DFT results

Crystal	Symmetry	Theory	Result	expt.
MgNi<sub>4</sub>O<sub>9</sub>	P2/c	r2SCAN+U	depth of the opposite-spin VBM below the overall VBM 0.92 eV; conduction band edge splitting ΔE<sub>c</sub> between spin channels 0.46 eV	-
La<sub>2</sub>Pt<sub>4</sub>ScSn<sub>3</sub>	P-4m2	r2SCAN	unscreened free-electron (Drude) plasma energy 3.15 eV; smallest principal value of unscreened ħω_p 2.51 eV; lowest plasmon energy 12.81 eV; fraction of incident sunlight absorbed by an opaque specimen 48 %; VLT (10 nm film) 37 %; energy width ΔE of the hyperbolic window 0.00 eV	-
NiHoB4	I4/mmm	r2SCAN	PDOS(E<sub>F</sub>) of holmium 5d orbitals per eV per atom of Ho 0.41; PDOS(E<sub>F</sub>) of nickel 3d orbitals per eV per atom of Ni 0.62; PDOS(E<sub>F</sub>) of boron 2p orbitals per eV per atom of B 0.13	-
Al<sub>2</sub>EuSi<sub>2</sub>	P-3m1	r2SCAN	reflectance (λ = 450 nm) 48 %; reflectance (λ = 550 nm) 41 %; reflectance (λ = 633 nm) 39 %; reflectance (λ = 650 nm) 39 %	-
CsInO<sub>2</sub>	Pna2<sub>1</sub>	r2SCAN	conduction-band density-of-states effective mass 0.37 m_e; N<sub>c</sub> at 300 K 5.6e+18 cm⁻³; energy distance from the lowest conduction band to the next 1.80 eV; hole effective mass m<sub>h</sub>* 6.7 m_e; hole DOS mass m<sub>dh</sub> 9.7 m_e; effective valence band density of states (300 K) 7.6e+20 cm⁻³	-
rock-salt lead monoselenide	Fm-3m	HSE06+SOC	conduction-band density-of-states effective mass 0.14 m_e; N<sub>c</sub> at 300 K 1.3e+18 cm⁻³; hole effective mass m<sub>h</sub>* 0.074 m_e; hole DOS mass m<sub>dh</sub> 0.15 m_e; effective valence band density of states (300 K) 1.4e+18 cm⁻³	hole mass = 0.34 m_e (300 K)
Br<sub>4</sub>CoMg	C2/m	r2SCAN+U+rVV10 shifted to the HSE06 gap	direct absorption onset at α = 1 μm⁻¹ 3.90 eV; calculated E<sub>onset</sub> − E<sub>g</sub> 0.23 eV; direct absorption onset at α = 10 μm⁻¹ 4.51 eV; absorption coefficient at 589 nm from direct transitions 0.00 per μm; theoretical maximum power conversion efficiency of a 0.5 μm thick solar cell from direct absorption 0.1 %	-
La2Zn3Sn3	Pmmm	r2SCAN	La 5d orbital occupancy per atom 2.8; centre of gravity of the occupied La 5d states with respect to the Fermi energy -2.19 eV; La 4f orbital occupancy per atom 0.2; centre of gravity of the occupied La 4f states with respect to the Fermi energy -1.27 eV; Zn 3d orbital occupancy per atom 10; centre of gravity of the occupied Zn 3d states with respect to the Fermi energy -7.29 eV	-
IrSn<sub>2</sub>SrZn	P4/nmm	r2SCAN	unscreened plasma frequency 4.69 eV; v<sub>F</sub>,rms 6.86 ×10⁵ m/s; electrical resistivity times electron MFP 15.8 ×10⁻¹⁶ Ω m²; lowest plasma frequency ω<sub>p</sub> 3.94 eV; largest intraband plasma frequency 5.02 eV; resistivity scaling figure of merit ρλ for the best axis 13.9 ×10⁻¹⁶ Ω m²	-
In<sub>5</sub>La<sub>2</sub>Pd<sub>4</sub>	Fmmm	r2SCAN	volume-specific absorption cross-section σ<sub>abs</sub>/V of a small sphere in H₂O (400–700 nm) 20 μm²/μm³; volume-specific absorption cross-section σ<sub>abs</sub>/V of a small sphere in H₂O (700–1350 nm) 6.2 μm²/μm³	-
O<sub>4</sub>VZn<sub>2</sub>	C2/m	r2SCAN+U	depth of the opposite-spin VBM below the overall VBM 0.79 eV; conduction band edge splitting ΔE<sub>c</sub> between spin channels 0.80 eV	-
Au<sub>2</sub>Er<sub>2</sub>In	P4/mbm	r2SCAN	Re(ε) at 633 nm -9.9; imaginary part of the dielectric constant at a wavelength of 633 nm 16	-
In<sub>12</sub>PdY<sub>4</sub>	Im-3m	r2SCAN	avg. Bader charge (Y) 1.51 e; avg. Bader charge (Pd) -0.84 e; avg. Bader charge (In) -0.43 e	-
SnCl<sub>4</sub>·2H<sub>2</sub>O	Pbcn	r2SCAN+rVV10	calculated band gap 3.38 eV	-
CoGa2Al6	Immm	r2SCAN	Re(ε) at 633 nm 23; imaginary part of the dielectric constant at a wavelength of 633 nm 21	-
Al<sub>3</sub>CoCu<sub>2</sub>HfZr<sub>2</sub>	Amm2	r2SCAN	Hf-site V<sub>zz</sub> -12.5 ×10²¹ V/m²; asymmetry parameter η of the Hf EFG tensor 0.15; magnitude of the Hf quadrupole coupling constant 1022 MHz; maximum hafnium nuclear quadrupole resonance (NQR) frequency 218 MHz; Zr-site V<sub>zz</sub> -4.99 ×10²¹ V/m²; asymmetry parameter η of the Zr EFG tensor 0.43	-
In<sub>3</sub>Y<sub>2</sub>	Cmce	r2SCAN	avg. Bader charge (Y) 1.51 e; avg. Bader charge (In) -1.01 e	-
C<sub>12</sub>H<sub>22</sub>O<sub>6</sub>Zn	P-1	r2SCAN+rVV10	electron effective mass m* 4.10 m_e	-
Ca2La2CuTi3O12	P4/mmm	r2SCAN shifted to the HSE06 gap	n<sub>∞</sub> 2.17; high-frequency relative permittivity 4.69; refractive index at 589 nm 2.26; birefringence in the long-wavelength limit 0.081; birefringence value (Δn) at λ = 589 nm 0.150; direct absorption onset at α = 1 μm⁻¹ 2.96 eV	-
In<sub>2</sub>O<sub>6</sub>Zn<sub>3</sub>	P2<sub>1</sub>/m	r2SCAN	Zn 3d orbital occupancy per atom 9.9; Zn 3d-band center vs. VBM (occupied states) -4.30 eV; In 5s orbital occupancy per atom 0.6; In 5s-band center vs. VBM (occupied states) -4.99 eV; In 5p orbital occupancy per atom 0.8; In 5p-band center vs. VBM (occupied states) -3.44 eV	-
potassium Kurrol's salt (KPO3)	P21/c	r2SCAN	mean atomic volume 16.2 Å3/atom	KPO3 (Pnma): volume = 17.11 Å³/atom (diffraction)
CrLiSe<sub>4</sub>U	Imma	r2SCAN	PDOS(E<sub>F</sub>) of chromium 3d orbitals per eV per atom of Cr 0.016; PDOS(E<sub>F</sub>) of uranium 6d orbitals per eV per atom of U 0.002; PDOS(E<sub>F</sub>) of uranium 5f orbitals per eV per atom of U 0.15; PDOS(E<sub>F</sub>) of selenium 4p orbitals per eV per atom of Se 0.011	-
Co<sub>7</sub>W	Fm-3m	r2SCAN	λ<sub>dip</sub> (reflectance) 390 nm; reflectivity at the dip 63 %	-
Zr6AgN4	Cmcm	r2SCAN	NN Zr–N separation 2.20 angstrom; NN Ag–Zr separation 2.76 angstrom	-